DFT results

DFT-PBEsol predicts that ZnVO3 (zinc vanadium oxide) (space group R-3) has a volume per atom of 10 Å³/atom.

SCAN gives RuIrNi3Al5 intermetallic (space group P4mm) a density of states within about 0.2 eV of the Fermi energy of 0.425 states/eV per atom.

MACE-MPA-0 (machine-learned potential) gives La3Cd2Sn2 intermetallic (space group Immm) a heat of formation of -0.6 eV per atom.

DFT-r2SCAN gives tetramanganese nitride (Mn4N) (space group Pm-3m) (under uniaxial strain of +0.8% in the [111] direction) (remark: doubtful) a volume per atom of 13 Å³/atom. Experiment gives unstrained Mn4N (Pm-3m) a volume of 11.57 Å³/atom (diffraction).

SOGGA11 predicts that FeC6Ge2N6 (space group P-3) has an average high-frequency dielectric constant of 3.510, a directionally averaged long-wavelength refractive index of 1.874 and a n_e − n_o of -0.207.

HSE06+D3 gives Li2TeCl6 (space group P-31m) (+4.5% uniaxial strain along [1-100], other dimensions held) a mean nearest-neighbor separation of 2.542 Å, a shortest Li nearest-neighbour distance of 2.546 Å and a longest Li bond length in the first coordination shell of 2.652 Å.

DFT-HSE06 gives Pd7Cd intermetallic (space group Fm-3m) ((110) in-plane biaxial strain of +2.4%) a volume per atom of 16 Å³/atom.

PBEsol+DMFT gives copper titanate (CuTiO3) (space group P-1) a calculated VBM–CBM gap of 2.2 eV.

vdW-DF3-opt2 predicts that Sr3Al (space group P4/mmm) (remark: doubtful: it includes the strain energy of another functional's geometry) has a heat of formation of -0.1 eV per atom.

DFT-r2SCAN gives Zr2WRu3Si3 (zirconium tungsten ruthenium silicide) (space group Amm2) (+3% (001) biaxial strain, out-of-plane dimension fixed) a density of states within about 0.2 eV of the Fermi energy of 0.596 states/eV per atom, an energy difference ΔE with respect to the unstrained lattice of 39.94 meV per atom and an average in-plane stress (σ_xx + σ_yy)/2 (tensile > 0) of 13.12 GPa.

DFT-r2SCAN predicts that SrRh2SiGe (space group Cm) has a density of states within about 0.4 eV of the Fermi energy of 0.316 states/eV per atom.

DFT-PBEsol predicts that Ir3Co4 intermetallic (space group Immm) (under 9 GPa) (remark: doubtful) has a net spin moment of 0.5 μB/atom.